First-principles data

| Crystal | Symmetry | Case | Method | Volume per atom [Å3/atom] | measured |
|---|---|---|---|---|---|
| CaGe₂Bi₂ | P1̄ | - | r²SCAN | 28.0 | - |
| MnTe₂ (manganese ditelluride) | P3̄m1 | - | r²SCAN | 27.3 | MnTe2 (Pa-3): volume 27.89 Å³/atom (diffraction) |
| ZnSc₂Ge₃ | Amm2 | treated as non-magnetic | r²SCAN | 18.0 | - |
| WOSe | Pnma | - | r2SCAN+rVV10 | 16.3 | - |
| RuBaF₅ | P2₁/c | - | r²SCAN | 14.3 | - |
| PdTe₆O₁₃ | R3̄ | - | HSE06+D3 | 14.3 | - |
| Ni₉Ge | P4/mmm | - | r²SCAN | 10.9 | - |
| SrWBS5 | Cmme | - | r²SCAN | 22.7 | - |
| LaYC2 | Pmn21 | - | GGA-PBEsol | 20.1 | - |
| Al₃Co₃Mn | R3̄m | - | r²SCAN | 12.9 | - |
| ZnGeO₂ | Pna2₁ | - | r²SCAN | 15.4 | - |
| Y3O3TeCl | P4mm | - | r2SCAN+rVV10 | 18.9 | - |
| SnBaSb₂S₆ | C2/c | - | r²SCAN | 27.9 | - |
| Ga₂BiOF₇ | Imm2 | - | r²SCAN | 14.2 | - |
| Hg₂AgPu₅ | P2/m | - | r²SCAN | 26.5 | - |
| ZrTi2Ni3As | P4/nmm | - | r²SCAN | 14.2 | - |
| Mn₂Ca₂P₃H | Cmcm | - | r²SCAN | 18.9 | - |
| NbBi₂O₅ | P2₁/c | - | r2SCAN+rVV10 | 14.7 | - |
| Sn₄CrTi | P6₂22 | - | r²SCAN | 21.8 | - |
| AlN₂O₆F | R3̄ | - | r2SCAN+rVV10 | 11.6 | - |
| MoZn₃O₆ | P6₃/mcm | - | r²SCAN | 12.4 | - |
| SrZrO₃ (SZO) | P2₁/c | - | r²SCAN | 15.3 | SrZrO3 (Pnma): volume 13.79 Å³/atom (diffraction) |
| Ga₈Co₅ | P4/mmm | - | r²SCAN | 13.7 | - |
| CuPtO2 | I4122 | - | r2SCAN+U | 11.8 | - |
| W₅SrGe₃ | P1̄ | - | r²SCAN | 19.2 | - |
| VSr₃O₅ | P4/ncc | - | r2SCAN+U | 15.6 | - |
| WBa₂PN₅ | P2₁/c | - | r²SCAN | 17.5 | - |
| InRh₄Fe₃ | I4/mmm | - | r²SCAN | 14.2 | - |
| Al₂PdFe | Fm3̄m | - | r²SCAN | 13.2 | - |
| Mn2Zn3Sb4 | P3m1 | - | r2SCAN+rVV10 | 23.2 | - |
| Ga₂N | P222₁ | - | r²SCAN | 14.0 | - |
| Nb₂ZrO₅ | I4̄m2 | - | r²SCAN | 13.1 | - |